Calculated properties

rev-vdW-DF2 run on ScN [P-6m2] finished: calculated band gap = 0.00 eV [experimental value: ScN (rock salt, Fm-3m): band gap 1.2 eV (ARPES)]
PBE0@PBE run on Zr3N2O3 [Cmcm], biaxially strained by +2.4% in the (001) plane finished: calculated band gap = 5.04 eV
PBE run on Mo3TlTe3 [P6_3/m], -1.6% [0001] uniaxial strain finished: calculated band gap = 0.00 eV
optB88-vdW run on NbVO5 [Cm] finished: calculated band gap = 1.57 eV
HSE06@PBE run on GeSiO4 [P2_1] finished: calculated band gap = 6.37 eV
optB88-vdW run on GaAlN2 [Cm], ordered Cm structure with 50% unlike-atom pairs finished: calculated band gap = 2.99 eV
PBEsol+D3(BJ) run on cuprite (Cu2O), P = 6 GPa finished: calculated band gap = 0.69 eV [experimental value: Cu2O (cuprite, Pn-3m) at ambient pressure: band gap 2.2 eV]
PBEsol0 run on Al3As2Sb [P3m1] finished: calculated band gap = 1.89 eV
WC run on HgZn2Sn3P6 [P-4m2] finished: calculated band gap = 0.00 eV
PBEsol run on K2NiF4-type Ca2GeO4 [I4/mmm], at 10 GPa finished: calculated band gap = 3.87 eV
B3PW91 run on InAs finished: calculated band gap = 0.30 eV [experimental value: band gap 0.36 eV (zincblende, 298 K)]
HSE06 run on Cr2SSe [P3m1] finished: calculated band gap = 0.00 eV
SCAN run on GeGa2Te4 [I-4m2] finished: calculated band gap = 0.00 eV
PW91 run on delafossite YCuO2 [R-3m] finished: calculated band gap = 2.68 eV [experimental value: YCuO2 (phase not stated): optical gap 3.5 eV]
PBEsol run on SnSi2O6 [C222] finished: calculated band gap = 3.30 eV
PBE run on MgZnSe2 [P6_3mc], P = 8 GPa finished: calculated band gap = 2.20 eV
LDA run on CrTiCN [Cm], biaxially strained by -2.4% in the (001) plane finished: calculated band gap = 0.00 eV
PBE run on W4Mo [C2/m], +2.4% biaxial strain parallel to (100), zero out-of-plane strain finished: calculated band gap = 0.00 eV
PBEsol run on Cu2AsCl [P3m1], biaxially strained by +2% in the (0001) plane finished: calculated band gap = 0.00 eV
RPBE run on perovskite Ti3AlN, P = 1.5 GPa finished: calculated band gap = 0.00 eV
GW (G₀W₀@PBE) run on clausthalite (PbSe), -2% [111] uniaxial strain finished: calculated band gap = 0.41 eV [experimental value: unstrained PbSe (Fm-3m): band gap 0.28 eV (300 K, direct)]
PBEsol run on In2AlP2Sb [Imm2], same cell size and shape as In2AlAs2Sb finished: calculated band gap = 0.00 eV
rSCAN run on SiSn [F-43m], +2% [111] uniaxial strain finished: calculated band gap = 0.56 eV
LDA+U run on HfWTi2O8 [Pmm2], biaxially strained by +1.5% in the (001) plane finished: calculated band gap = 0.00 eV
HSE06@PBE run on K2MgO2 [Immm], same cell size and shape as K2PdO2 finished: calculated band gap = 2.59 eV
PBE run on Cr6RuIrN2 [P4/mmm], biaxially strained by +1% in the (001) plane finished: calculated band gap = 0.00 eV
LDA run on BiTaTe2Se2, 2D form finished: calculated band gap = 0.00 eV
r2SCAN run on NaBiTi2O6 [R3] finished: calculated band gap = 3.03 eV [experimental value: Bi0.5Na0.5TiO3 (rhombohedral perovskite, R3c): band gap 3.07 eV (powder, UV-vis absorption)]
r2SCANh run on GeScSbSe4 [I-4m2] finished: calculated band gap = 0.38 eV
PBE run on LiRuZn2 [Fm-3m] finished: calculated band gap = 0.00 eV
LDA run on MoSeTe, 2D form finished: calculated band gap = 1.40 eV
HSE06@PBE run on MgZnTe2 [P3m1], biaxially strained by +1.2% in the (0001) plane finished: calculated band gap = 2.19 eV